DFT results

compound & space group & case & experiment & method & remark & result \\
\hline
SnSi₃O₈ & Immm, orthorhombic & - & - & SCAN & doubtful: the cell and its end members may not have kept one structure & excess enthalpy over a mechanical mixture of P42/mnm SnO₂ and P42/mnm SiO₂ 133.3 meV/atom \\
zinc-blende AlP & F-43m & - & - & GFN1-xTB (tight binding) & - & atomic volume 21.5 A^3/atom \\
A15 Mo₃Ge & - & - & - & PET-OMAD-S (machine-learned potential) & - & G_Hill 121.6 GPa; VRH Young's modulus 310.9 GPa; C11 451.5 GPa; C12 124.6 GPa; C44 99.62 GPa; highest Γ-point phonon frequency of the simulation cell 272.0 1/cm \\
half-Heusler ZrNiSn & F-43m, cubic & - & - & PET-OMAD-S (machine-learned potential) & - & bulk modulus K 125 GPa \\
C & Fd-3m, cubic & - & band gap = 5.5 eV (diamond, 298 K) & HSE06 & - & theoretical band-gap energy 5.32 eV \\
Na₄Br₃F & Pm-3m, cubic & - & - & PBEsol & - & effective mass of electrons 0.36 m_e \\
BeTe & F-43m, cubic & -1% uniaxial strain along [111] & - & mBJ & - & effective mass of electrons 0.40 m_e \\
In₂AlP₃ & I-4m2, tetragonal & - & - & PBEsol & - & minimum optical phonon frequency ω_min at the Γ point (imaginary modes negative) 63.32 1/cm; mean κ_lat (T = 300 K) 30.00 W/mK; phonon thermal conductivity perpendicular to the c-axis at 300 K 33.51 W/mK; average lattice thermal conductivity of the isotopically pure crystal at 300 K 30.08 W/mK \\
hexagonal close-packed Mg & - & - & volume = 23.79 Å³/atom (diffraction) & r2SCAN & - & atomic volume 22.6 A^3/atom \\
HfRh3 & Pm-3m & - & - & WC & - & DOS within ~0.2 eV of EF 0.845 states/eV per atom; ⟨vF⟩ 4.425 10⁵ m/s \\
ScInN₂ & P3m1, trigonal & +3.6% biaxial strain in the (0001) plane, other dimensions held & - & PBE & - & energy relative to the unstrained structure 35.84 meV/atom; average of the two in-plane principal stresses (tension taken as positive) 9.799 GPa \\
fluorite-type AuGa₂ & - & - & - & WC & - & bulk modulus K 81 GPa \\
CuAl₂ & P4/mmm, tetragonal & - & - & WC & doubtful & ⟨vF⟩ 10.24 10⁵ m/s \\
stishovite (SiO₂) & P4₂/mnm, tetragonal & - & optical gap = 8.75 eV (single crystal, 290 K, optical absorption threshold) & PBE & - & theoretical band-gap energy 5.27 eV \\
Mg₂Pb & Fm-3m, cubic & - & shear modulus = 28.3 GPa, Young's modulus = 68.2 GPa, C11 = 71.7 GPa, C12 = 22.1 GPa, C44 = 30.9 GPa, Poisson's ratio = 0.21 & PET-OMAD-S (machine-learned potential) & - & G_Hill 25.30 GPa; VRH Young's modulus 62.49 GPa; C11 66.26 GPa; C12 25.82 GPa; C44 29.39 GPa; Poisson's ratio (Voigt–Reuss–Hill average) 0.235 \\
SiC & P3m1 & at 7.5 GPa & SiC (cubic, F-43m) at ambient pressure: smallest direct gap = 6.0 eV (300 K) & HSE06 & - & theoretical smallest valence-to-conduction band gap at the same k-point 3.931 eV \\
2H-GaSb & - & - & GaSb (sphalerite, F-43m): density = 5.619 g/cm³ & PBEsol & - & crystallographic density Dx 5.568 g/cm³; mean NN distance 2.644 Å; unit-cell parameter a 4.309 Å; cell length c 7.103 Å; mean Sb-site bond distance (CN = 4) 2.647 Å \\
In₂AlP₂Sb & I-4m2, tetragonal & - & - & revTPSS & - & hole effective mass (harmonic mean over directions) 0.144 m_e \\
Ti2NbCN2 & I4mm & - & - & r2SCAN & - & heat of formation -1.44 eV atom⁻¹ \\
CaSiO₃ & R-3c, rhombohedral & on the lattice of CaCO3 & - & PBEsol & - & mean NN distance 1.696 Å; mean Si-site bond distance (CN = 3) 1.564 Å \\
half-Heusler TiCoSb & F-43m & +1.2% biaxial strain in the (001) plane & - & HSE06 & - & theoretical smallest valence-to-conduction band gap at the same k-point 2.474 eV \\
NaNCO & R3m, rhombohedral & +2% biaxial strain in the (11-20) plane & - & PBEsol & - & G_Hill 7.89 GPa; VRH Young's modulus 21.18 GPa; energy relative to the unstrained structure 1.966 meV/atom; average of the two in-plane principal stresses (tension taken as positive) 1.258 GPa; Poisson's ratio (Voigt–Reuss–Hill average) 0.343 \\
Pd₂Cd₃ & P-3m1, trigonal & - & - & rev-vdW-DF2 & - & heat of formation -0.27 eV atom⁻¹ \\
HfPtSi & F-43m, cubic & -1.2% biaxial strain in the (001) plane & - & LDA & doubtful & effective mass of electrons 1.08 m_e \\
Nb₂TaRu₃ & P4/mmm, tetragonal & - & - & r2SCAN & - & minimum optical phonon frequency ω_min at the Γ point (imaginary modes negative) -109.9 1/cm \\
half-Heusler ZrCoSb & - & - & bulk modulus = 135 GPa & PBEsol & - & bulk modulus K 150 GPa \\
GaAlP₂ & P3m1, trigonal & - & - & PBEsol & - & heat of formation -0.48 eV atom⁻¹ \\
PtS & P42/mmc & -1.5% uniaxial strain along [001] & - & revTPSS & doubtful & hole effective mass (harmonic mean over directions) 0.368 m_e \\
Ge2Si & Fm-3m & - & - & PBEsol & - & ρ0λ within the basal plane 5.869 10⁻¹⁶ Ω m²; ρ0 × λ (∥ c) 5.884 10⁻¹⁶ Ω m² \\
wurtzite ZnO & P63mc & +2.25% uniaxial strain along [0001] & unstrained ZnO (P63mc): volume = 11.80 Å³/atom (diffraction) & Tersoff (force field) & - & atomic volume 11.9 A^3/atom \\
hcp Cd & P6₃/mmc, hexagonal & +1.5% biaxial strain in the (10-10) plane, other dimensions held & - & RPBE+D3 & - & ⟨vF⟩ 11.60 10⁵ m/s; average of the two in-plane principal stresses (tension taken as positive) 1.184 GPa \\
KSnP & P6₃mc, hexagonal & on the lattice of KSnAs & - & GW (G0W0@PBE) & - & theoretical band-gap energy 0.85 eV \\